DFT results

With HSE, we obtain for PuCu2Na2S4 (C2/m) a computed smallest direct band-gap energy Eg,dir of 1.06 eV.
With HSE, we obtain for Li2WO3(TeO3) (P21/c) a computed smallest direct band-gap energy Eg,dir of 4.92 eV, a computed band gap with SOC of 4.80 eV and a computed lowest direct energy gap with spin–orbit effects of 4.83 eV.
Calculations on Ba2CaNi3F12 (R-3m) with HSE yield a computed smallest direct band-gap energy Eg,dir of 6.23 eV.
Calculations on N2H8SeBr6 (Fm-3m) with HSE yield a computed smallest direct band-gap energy Eg,dir of 2.59 eV, a computed band gap with SOC of 2.19 eV and a computed lowest direct energy gap with spin–orbit effects of 2.47 eV.
With HSE, we obtain for AgIn3P2Te2 (P-4m2) a computed smallest direct band-gap energy Eg,dir of 0.73 eV, a computed band gap with SOC of 0.57 eV and a computed lowest direct energy gap with spin–orbit effects of 0.57 eV.
Calculations on RbAuSiS3 (C2/m) with HSE yield a computed smallest direct band-gap energy Eg,dir of 3.04 eV, a computed band gap with SOC of 2.62 eV and a computed lowest direct energy gap with spin–orbit effects of 2.95 eV.
With HSE, we obtain for C13H8Cl2O (C2/c) a computed smallest direct band-gap energy Eg,dir of 3.77 eV and a computed band gap with SOC of 3.74 eV.
Calculations on U3PaRb3Se8 (R-3m) with r2SCAN+rVV10 yield a computed smallest direct band-gap energy Eg,dir of 0.07 eV.
With r²SCAN, we obtain for magnesium metagermanate (Pmma) a computed smallest direct band-gap energy Eg,dir of 3.38 eV. Measurements on MgGeO3 (Pbca) find an optical gap of 5.68 eV (polycrystal, 295 K, diffuse reflectance).
With HSE, we obtain for BeAg2GeS4 (I-4) a computed smallest direct band-gap energy Eg,dir of 2.66 eV and a computed band gap with SOC of 2.65 eV.
With HSE, we obtain for MgSeF6 (P21/c) a computed smallest direct band-gap energy Eg,dir of 6.03 eV and a computed band gap with SOC of 5.87 eV.
Calculations on M'-yttrium orthotantalate (P2/c) with HSE yield a computed smallest direct band-gap energy Eg,dir of 6.12 eV, a computed band gap with SOC of 5.69 eV and a computed lowest direct energy gap with spin–orbit effects of 6.11 eV. In the lab, it shows a band gap of 5.1 eV (powder, absorption edge and luminescence excitation). In the lab, YTaO4 (C2/c) shows a band gap of 5.0 eV (transmittance).